Within HSE06, SrV2O5 (No. 59) is found to have a computed Eg^dir of 3.37 eV, a ρ of 4.15 g cm⁻³ and an energy above the convex hull of competing phases of -14 meV per atom.
HoFeO3 (Pnma) was studied in HSE06 (remark: 4f levels left out), where its computed Eg^dir equals 3.63 eV. In the lab, it shows a band gap of 2.07 eV (orthorhombic GdFeO3-type perovskite, powder, 300 K, UV-Vis-NIR absorption).
Within HSE06, Mg6SeS5 (No. 12) is found to have a computed Eg^dir of 3.62 eV.
Li2GeTe3 (No. 9) was studied in HSE06, where its computed Eg^dir equals 1.37 eV.